Calculated properties

| Compound | Symmetry | Case | Theory | Remark | Result | observed |
|---|---|---|---|---|---|---|
| rock-salt ZnO | Fm-3m | - | PW91 | - | energy relative to the wurtzite structure 155.9 meV/atom | - |
| rock-salt TiC | Fm-3m | -0.5% uniaxial strain along [111] | PET-MAD-S 1.6 (machine-learned potential) | - | energy relative to the unstrained cell 0.345 meV/atom; uniaxial stress, positive in tension -2.099 GPa | - |
| cobalt(II) telluride | P6₃/mmc, #194 | - | PET-OMat-S (machine-learned potential) | without LO-TO splitting | top optical phonon 215 cm⁻¹ | - |
| Ba2GeO4 | I4/mmm | - | HSE06@PBE | - | theoretical band gap 4.04 eV | - |
| fcc rhodium metal | - | at 20 GPa | r2SCAN | - | density of states within about 0.2 eV of the Fermi level 1.127 states/eV per atom; mean Fermi velocity 6.870 10⁵ m/s | - |
| löllingite (iron diarsenide) | - | at 5 GPa | PBEsol | - | lattice constant a 5.211 Å; lattice constant b 5.860 Å; lattice constant c 2.806 Å; density 7.974 g/cm³; mean distance to the nearest neighbour 2.305 Å; shortest distance from Fe to its first shell of neighbours 2.305 Å | FeAs2 (Pnnm): a = 5.301, b = 5.986, c = 2.882 Å (diffraction, on the paper's own axes); FeAs2 (orthorhombic, Pnnm) at ambient pressure: density 7.477 g/cm³ (300 K) |
| cubic aluminum phosphide | - | -1% biaxial strain in the (001) plane | revPBE+D3 | - | mean electron mass 0.33 electron masses | - |
| CdIn2 | Fm-3m | - | PBEsol | - | density of states within about 0.2 eV of the Fermi level 0.381 states/eV per atom; shear modulus (Hill average) 6.16 GPa; Young's modulus (Hill average) 17.63 GPa; elastic constant C11 50.02 GPa; elastic constant C12 38.98 GPa; elastic constant C44 6.63 GPa | - |
| pyrite iron(II) disulfide | - | at 20 GPa | PET-OMAD-S (machine-learned potential) | - | shear modulus (Hill average) 160.3 GPa; Young's modulus (Hill average) 398.8 GPa; elastic constant C11 556.9 GPa; elastic constant C12 110.3 GPa; elastic constant C44 128.1 GPa; Poisson's ratio (Hill average) 0.244 | FeS2 (Pa-3) at ambient pressure: C12 31 GPa (single crystal, ultrasonic); FeS2 (pyrite, Pa-3) at ambient pressure: shear modulus 125.7 GPa (single crystal, 298 K), Young's modulus 299.9 GPa, C11 367 GPa (single crystal, 298 K), C44 105.2 GPa (single crystal, 298 K), Poisson's ratio 0.15 (isotropic polycrystalline average) |
| AuCu3-type YIn3 | Pm-3m | - | PBEsol | without LO-TO splitting | top optical phonon 166 cm⁻¹ | - |
| TaCoCuAl | P4mm, #99 | - | PBEsol | - | density of states within about 0.2 eV of the Fermi level 0.609 states/eV per atom; mean Fermi velocity 3.647 10⁵ m/s; shear modulus (Hill average) 86.69 GPa; Young's modulus (Hill average) 225.5 GPa; elastic constant C11 269.6 GPa; elastic constant C12 153.1 GPa | - |
| boron nitride | F4̄3m, #216 | -4.5% biaxial strain in the (001) plane | SevenNet-0+D3(BJ) (machine-learned potential) | without LO-TO splitting | top optical phonon 862 cm⁻¹ | unstrained BN (zinc blende (cubic), F-43m): highest zone-centre phonon 1056 cm⁻¹ (Raman scattering) |
| dicobalt phosphide | Fm3̄m, #225 | - | PBE | - | volume 11.4 Å³ per atom | Co2P (Pnma): volume 10.92 Å³/atom (diffraction) |
| MgCdSe₂ | P3m1, #156 | - | PET-MAD-S 1.6+D3(BJ) (machine-learned potential) | - | energy of formation -1.10 eV per atom | - |
| TiSiC₂ | P4̄m2, #115 | -3% biaxial strain in the (110) plane | MACE-MPA-0 (machine-learned potential) | - | volume 11.6 Å³ per atom | - |
| α-B | R-3m | -1% biaxial strain in the (0001) plane | PET-OMat-S (machine-learned potential) | - | volume 7.1 Å³ per atom | unstrained B (R-3m): volume 7.32 Å³/atom (diffraction) |